Simulation summary

According to HSE06@PBE, HI (hydrogen iodide) (#36) has a calculated band gap Eg of 4.08 eV.
According to HSEsol, Sn3Si7 (#160) (-2.4% biaxial (0001) strain at constant perpendicular cell length) has a calculated band gap Eg of 0.42 eV.
At the HSE level, K3NaCr2O8 (P-3m1) shows a calculated band gap Eg of 4.40 eV.
At the LAK level, a sheet of BiOI (+3% uniaxial strain along a shortest lattice vector) shows a calculated band gap Eg of 2.03 eV.
According to HSE06@PBE, HGaO2 (#198) has a calculated band gap Eg of 4.38 eV. Measurements on HGaO2 (Pnma) find a band gap of 5.27 eV (film).
According to HSE06@PBE, Ba2F2ClI (#99) (-0.5% [110] uniaxial strain) has a calculated band gap Eg of 5.46 eV.
At the r²SCAN level, HfGeSiO6 (P2) shows a calculated band gap Eg of 5.07 eV.
At the PBE0 level, In2SeS (#156) (at 4.5 GPa) shows a calculated band gap Eg of 2.14 eV.
According to r2SCAN+rVV10, VMoS2Te2 (#187) (in the WMoS2Te2 lattice) has a calculated band gap Eg of 0.00 eV.
According to GGA-PBE, AlPb2NbO6 (#25) (in the ScPb2NbO6 lattice) has a calculated band gap Eg of 2.20 eV.
According to HSE06@PBE, W3MoSe8 (Pmm2) (+4.5% biaxial strain in the (010) plane) has a calculated band gap Eg of 0.94 eV.
According to HSE06@PBE, InGa3O6 (#8) has a calculated band gap Eg of 2.87 eV. As measured, (In0.25Ga0.75)2O3 (alloy) has a band gap of 4.55 eV (film).
At the AM05 level, WMo3N4 (#186) (at 2.5 GPa) shows a calculated band gap Eg of 0.00 eV.
At the PBEsol0 level, Zn2NCl (#156) shows a calculated band gap Eg of 1.62 eV. When Zn2NCl (Pna21) is measured, the band gap is 3.21 eV.
According to LDA, WMoP2Cl2 (#187) (at 6 GPa) has a calculated band gap Eg of 0.00 eV.
According to LDA, ZnPt (#221) has a calculated band gap Eg of 0.00 eV.